DFT results

Tersoff (force field) gives ordered Si0.5Ge0.5 in Cm ((010) in-plane biaxial strain of -0.8%) a lowest optical phonon frequency at Γ (imaginary shown as negative) of 142.2 cm-1. PBEsol predicts that KPtS6I in P312 has a cell parameter a of 6.144 Å, a lattice parameter c of 7.396 Å, a mass per unit volume of 3.801 g/cm³ and an avg. NN distance r_NN of 2.456 Å. r2SCAN gives zinc-blende CdTe in F-43m (-0.5% uniaxial strain along [001]) (remark: without LO-TO splitting) an ω_max(Γ) of 137 cm-1. In the lab, unstrained CdTe (F-43m) shows a highest zone-centre phonon of 141 cm⁻¹ (Raman scattering). PBEsol predicts that ordered In0.5Ga0.5N in P3m1 (uniaxial strain ∥ [1-100]: +1.5%, transverse dimensions constant) (remark: without LO-TO splitting) has an ω_max(Γ) of 634 cm-1. rev-vdW-DF2 gives Ga2SbB3As6 in P3m1 a formation energy per atom of 0.24 eV atom⁻¹. LAK predicts that rock-salt PSc has a volume per atom of 19.3 Å^3/atom. When PSc (Fm-3m) is measured, the volume is 18.74 Å³/atom (diffraction). LDA predicts that AlIn2Sb3 in P3m1 has a cell parameter a of 4.469 Å, a lattice parameter c of 10.91 Å, a mass per unit volume of 5.472 g/cm³, an avg. NN distance r_NN of 2.705 Å, a minimum distance from In to its nearest neighbors of 2.757 Å and a d_max from In to its first coordination shell of 2.785 Å. HSE06@PBE gives O3PbZr in Amm2 a calculated lowest direct band-gap energy E_dir of 3.950 eV. PBE+D3(BJ) predicts that AlCl4Cu in P2/m (+1.2% strain applied along the [100] axis) has a cell parameter a of 5.820 Å, a b lattice parameter of 3.458 Å, a lattice parameter c of 6.237 Å, a mass per unit volume of 3.076 g/cm³, an avg. NN distance r_NN of 2.348 Å and a minimum distance from Cu to its nearest neighbors of 2.459 Å. mBJ predicts that high quartz (O2Si) ((0001) plane strained biaxially by +1.5%, remaining dimensions unchanged) has a calculated lowest direct band-gap energy E_dir of 8.361 eV. As measured, unstrained O2Si (P42/mnm) has an optical gap of 8.75 eV (single crystal, 290 K, optical absorption threshold). HSE06@PBE gives ordered Hf0.75Zr0.25O2 in P-42m ((001) in-plane biaxial strain of -0.75%) a calculated lowest direct band-gap energy E_dir of 6.560 eV. PBEsol gives ordered CdS0.5Se0.5 in I212121 ((001) in-plane biaxial strain of +2%) an electron effective mass of 0.07 m_0. PBE gives AgCCd2Cl in P4/mmm a volume per atom of 18.9 Å^3/atom. PBEsol gives Sr2MnVO6 in P4/mmm (at 4 GPa) a total magnetic moment per atom of 0.27 μB/atom. PBEsol predicts that ordered Zr0.5Ti0.5Si in P21/m has a formation energy per atom of -0.91 eV atom⁻¹. MACE-MPA-0+D3(BJ) (machine-learned potential) predicts that Y3AlO6 in Cm has an incompressibility of 88 GPa. PET-OMAD-S (machine-learned potential) predicts that Ag3Se2Tl in C2/m ((001) plane strained biaxially by -2.4%, remaining dimensions unchanged) has a strain energy E_s of 8.676 meV per atom and a half-trace of the in-plane stress tensor (compression negative) of -2.731 GPa. PBE gives Ti6AlSiC4 in P-6m2 (+2% biaxial strain in the (0001) plane) a cell parameter a of 3.139 Å, a lattice parameter c of 17.99 Å, a mass per unit volume of 4.221 g/cm³, an avg. NN distance r_NN of 2.240 Å, a minimum distance from Al to its nearest neighbors of 2.906 Å and a d_max from Al to its first coordination shell of 3.139 Å. In experiments on unstrained Ti3Si0.5Al0.5C2 (alloy, P63/mmc), the density is 4.35 g/cm³ (polycrystal, 298 K). LDA predicts that NiSe in R3m has an average DOS within approximately ±0.2 eV of the Fermi level of 0.512 states/eV per atom. LDA gives SeTe6Zn7 in R-3m (in the Cd7SeTe6 lattice) a calculated band gap of 0.00 eV. PET-OMat-S (machine-learned potential) predicts that GeN4Si2 in Pm ((100) in-plane biaxial strain of +0.5%) has a strain energy E_s of 0.688 meV per atom and a half-trace of the in-plane stress tensor (compression negative) of 1.969 GPa. PBE gives Pt4GeSi3 in Pm (-1.6% uniaxial strain along [010]) a cell parameter a of 5.749 Å, a b lattice parameter of 3.590 Å, a lattice parameter c of 6.084 Å, a mass per unit volume of 12.39 g/cm³, an avg. NN distance r_NN of 2.449 Å and a minimum distance from Pt to its nearest neighbors of 2.425 Å. LDA gives Sn2V4C3Ge3 in P3m1 a volume per atom of 16.0 Å^3/atom. PBEsol gives AlGaNP in R3m (under an applied pressure of 5 GPa) a lowest optical phonon frequency at Γ (imaginary shown as negative) of 112.6 cm-1. SCAN predicts that BiGeS4Sb in I-4m2 (remark: doubtful: it includes the strain energy of another functional's geometry) has a formation energy per atom of -0.16 eV atom⁻¹. PBEsol predicts that AlBi3O6 in Imm2 has an electron effective mass of 0.79 m_0. PBE gives Y3MnAu5 in R-3 a total magnetic moment per atom of 0.45 μB/atom. PBE predicts that an atomically thin sheet of Ge2S5SbSc (remark: doubtful) has an electron affinity χ of 5.53 eV. SevenNet-0 (machine-learned potential) predicts that In2OTe in R-3m has a volume per atom of 21.5 Å^3/atom. PET-MAD-S 1.6 (machine-learned potential) predicts that elpasolite AlF6K2Na ((111) plane strained biaxially by -2.25%, remaining dimensions unchanged) has a strain energy E_s of 5.767 meV per atom and a half-trace of the in-plane stress tensor (compression negative) of -3.283 GPa. PET-OMat-S (machine-learned potential) predicts that C3Sn5 in P-43m (remark: without LO-TO splitting) has an ω_max(Γ) of 460 cm-1. PBEsol gives BaK2Si4 in Ima2 (remark: doubtful: it includes the strain energy of another functional's geometry) a formation energy per atom of -0.23 eV atom⁻¹.